{"formula": "LuAlO3 (lutetium aluminum oxide)", "sg": "R3c, no. 161", "xc": "HSE06@PBE", "calculated band gap [eV]": 7.0}
{"formula": "LiEuSb (lithium europium antimonide)", "sg": "Pnma, no. 62", "xc": "PBE+U", "lattice constant a [Å]": 7.976, "lattice constant b [Å]": 4.810, "lattice constant c [Å]": 8.440, "experiment": "a = 7.915, b = 4.78, c = 8.367 Å (single crystal, 200 K, single-crystal X-ray diffraction, on the paper's own axes)"}
{"formula": "InBN2", "sg": "P3m1, no. 156", "xc": "mBJ", "hole mass (harmonic mean over directions) [m_e]": 0.578}
{"formula": "Ba2MnFeO6 (barium manganese iron oxide)", "sg": "P4/mmm, no. 123", "case": "+3% equibiaxial strain in (001)", "xc": "DFT-PBEsol", "remark": "doubtful", "energy relative to the unstrained cell [meV/atom]": 17.66}
{"formula": "Ti-Mo-Co compound Ti3Mo3Co7", "sg": "R3m, no. 160", "case": "+1.5% (11-20) biaxial strain, out-of-plane dimension fixed", "xc": "DFT-PBEsol", "remark": "doubtful", "energy relative to the unstrained cell [meV/atom]": 9.052}
{"formula": "LaBiAl2O6", "sg": "P42/mcm", "xc": "DFT (LDA)", "calculated smallest direct gap [eV]": 2.797}
{"formula": "Ta-W-Co compound TaWCo6", "sg": "P4/mmm, no. 123", "case": "-0.8% equibiaxial strain in (001)", "xc": "DFT-r2SCAN", "lattice constant a [Å]": 3.552, "lattice constant c [Å]": 7.216, "density [g/cm³]": 13.10, "mean distance to the nearest neighbour [Å]": 2.504, "shortest distance from W to its first shell of neighbours [Å]": 2.501, "longest distance from W to its first shell of neighbours [Å]": 2.512}
{"formula": "Al-Cu compound Al2Cu", "sg": "P4/mmm, no. 123", "xc": "revPBE", "density of states within about 0.2 eV of the Fermi level [states/eV per atom]": 0.305}
{"formula": "ZrNb3Mo2N6 (zirconium niobium molybdenum nitride)", "sg": "P3m1, no. 156", "xc": "DFT-PBE", "lattice constant a [Å]": 2.936, "lattice constant c [Å]": 17.45, "density [g/cm³]": 8.230, "mean distance to the nearest neighbour [Å]": 2.214, "shortest distance from Nb to its first shell of neighbours [Å]": 2.204, "longest distance from Nb to its first shell of neighbours [Å]": 2.254}
{"formula": "ordered TiPtGe0.5Si0.5", "sg": "Pmn2_1, no. 31", "xc": "MACE-MPA-0 (machine-learned potential)", "formation energy [eV/atom]": -0.9}
{"formula": "AlGaN2", "sg": "R-3m", "xc": "PET-OMAD-S+D3(BJ) (machine-learned potential)", "elastic constant C44 [GPa]": 136.2, "Poisson's ratio (Hill average)": 0.240, "longitudinal speed of sound in a polycrystal [km/s]": 9.123, "transverse speed of sound in a polycrystal [km/s]": 5.337, "elastic Debye temperature [K]": 857.3}
{"formula": "rhombohedral BaTiO3", "sg": "R3m", "case": "-0.8% uniaxial strain along [0001]", "xc": "DFT-PBEsol", "volume [Å³/atom]": 13, "experiment": "unstrained BaTiO3 (R3m): volume 12.83 Å³/atom (diffraction)"}